Computed values

| Compound | Space group | System | Method | Remark | Result | experiment |
|---|---|---|---|---|---|---|
| SrCaHfBiO6 | F-43m | - | GGA-PBE | - | energy of formation -2.41 eV per atom | - |
| Re4S3Se3Te2 | Pm | - | SCAN | - | density of states within about 0.4 eV of the Fermi level 0.260 states/eV per atom | - |
| In2Ga3As3P2 | R3m | - | PET-OMat-S (machine-learned potential) | - | shear modulus (Hill average) 34.48 GPa; Young's modulus (Hill average) 86.50 GPa; elastic constant C11 110.1 GPa; elastic constant C12 36.19 GPa; elastic constant C13 28.30 GPa; elastic constant C33 122.2 GPa | - |
| ScTiBiAlO6 | R3 | -0.8% biaxial strain in the (0001) plane | CHGNet 0.3.0 (machine-learned potential) | - | volume 11.7 Å³ per atom | - |
| Pb6Ge5Sn | P3m1 | - | LDA | doubtful: it includes the strain energy of another functional's geometry | energy of formation 0.21 eV per atom | - |
| Mo2SSe3 | P-3m1 | P-3m1 order with 20% unlike pairs | PET-OMAD-S (machine-learned potential) | doubtful: it includes the strain energy of another functional's geometry | energy relative to the P-6m2 order -2.853 meV/atom | - |
| GaAl2N3 | Cm | +1.2% biaxial strain in the (001) plane | GGA-PBE | - | longest distance from Ga to its first shell of neighbours 1.992 Å; strain normal to the (001) plane -0.830 % | - |
| wurtzite SiC | - | started as wurtzite | r²SCAN | doubtful: it includes the strain energy of another functional's geometry | energy relative to the P3m1 structure 3.72 meV/atom | - |
| NbRuCoAl | P4mm | -1.6% biaxial strain in the (001) plane | SevenNet-0 (machine-learned potential) | doubtful: it relaxed to a cell whose proportions differ from the given one's by over 8% | lowest optical phonon at the zone centre (negative if imaginary) 94.73 cm⁻¹ | - |
| vacancy-ordered double perovskite Rb2SnCl6 | - | - | optB88-vdW | - | mean electron mass 0.44 electron masses | - |
| HfTa2Fe | P4/mmm | - | PET-OMat-S (machine-learned potential) | - | bulk modulus 161 GPa | - |
| TaMoS2Se2 | P-6m2 | - | PBE+D3(BJ) | - | energy of formation -0.94 eV per atom | - |
| wurtzite AlSb | - | +0.5% biaxial strain in the (0001) plane | HSE06@PBE | - | calculated smallest direct gap 1.419 eV | unstrained AlSb (sphalerite, F-43m): smallest direct gap 2.38 eV |
| NaNbS2 | P63/mmc | - | PET-MAD-S 1.6 (machine-learned potential) | - | lowest optical phonon at the zone centre (negative if imaginary) 56.98 cm⁻¹ | - |
| Ti4CN3 | Cmmm | -1% biaxial strain in the (001) plane | GFN1-xTB (tight binding) | - | volume 9.3 Å³ per atom | - |
| CoNi2Si6 | Immm | -1.6% biaxial strain in the (001) plane | GGA-PBE | - | density of states within about 0.2 eV of the Fermi level 0.135 states/eV per atom | - |
| PdSeO4 | C2/c | - | GGA-PBE | - | calculated band gap 1.34 eV | - |
| MgCo3O4 | Pm | - | GGA-PBEsol | - | density 4.983 g/cm³; mean distance to the nearest neighbour 1.910 Å; lattice constant a 5.065 Å; lattice constant b 3.165 Å; lattice constant c 5.511 Å; β of the conventional cell 90.61 ° | - |
| ZnIn2GeO6 | P-6m2 | - | r²SCAN | - | energy of formation -1.63 eV per atom | - |
| Sc2Ge2Te5 | P-3m1 | +1% uniaxial strain along [11-20] | rev-vdW-DF2 | - | mean transverse strain -0.253 % | - |
| PbFCl | P63/mmc | +0.5% uniaxial strain along [0001] | HSE | - | calculated smallest direct gap 4.628 eV | unstrained PbFCl (P4/nmm): optical gap 4.59 eV (single crystal, transmission edge) |
| VWS3Te | P3m1 | on the lattice of TaWS3Te | PBE+D3(BJ) | - | net moment 0.12 μB per atom | - |
| B3 AlP | - | -0.8% biaxial strain in the (110) plane | GGA-PBE | - | hole mass (harmonic mean over directions) 0.351 m_e; energy relative to the unstrained cell 1.488 meV/atom; mean in-plane stress, positive in tension -1.397 GPa | - |
| TaNbBi2 | Imm2 | - | BLYP | doubtful: it includes the strain energy of another functional's geometry | energy of formation 0.61 eV per atom | - |